scheelite-type KTcO4: calculated and measured properties

Lattice constant c
- expt.: 12.91 Å
- expt.: 12.867 Å (scheelite)
- calculated, DFT-r2SCAN: 12.58 Å
- calculated, DFT-PBEsol: 12.59 Å
- calculated, DFT-PBE: 13.1 Å

Lattice constant a
- expt.: 5.654 Å (scheelite, X-ray diffraction)
- expt.: 5.63 Å
- calculated, DFT-PBEsol: 5.654 Å
- calculated, DFT-PBE: 5.786 Å
- calculated, DFT-r2SCAN: 5.648 Å

Formation energy
- expt.: -1022 kJ/mol, or -1.766 eV/atom (formation enthalpy, assessed cycle from measured solution and combustion enthalpies)
- expt.: -1035.1 kJ/mol, or -1.788 eV/atom (formation enthalpy, 298 K)
- calculated, DFT-PBEsol: -1.809 eV/atom
- calculated, DFT-HSE06: -1.666 eV/atom
- calculated, SevenNet-l3i5 (machine-learned potential): -1.696 eV/atom
- calculated, DFT-r2SCAN: -1.85 eV/atom
- calculated, revPBE: -1.748 eV/atom
- calculated, the RPA on formation and cohesion (on r2SCAN's orbitals): -1.71 eV/atom
- calculated, DFT-PBE: -1.763 eV/atom
- calculated, SevenNet-0 (machine-learned potential): -1.736 eV/atom
- calculated, r2SCAN+rVV10: -1.864 eV/atom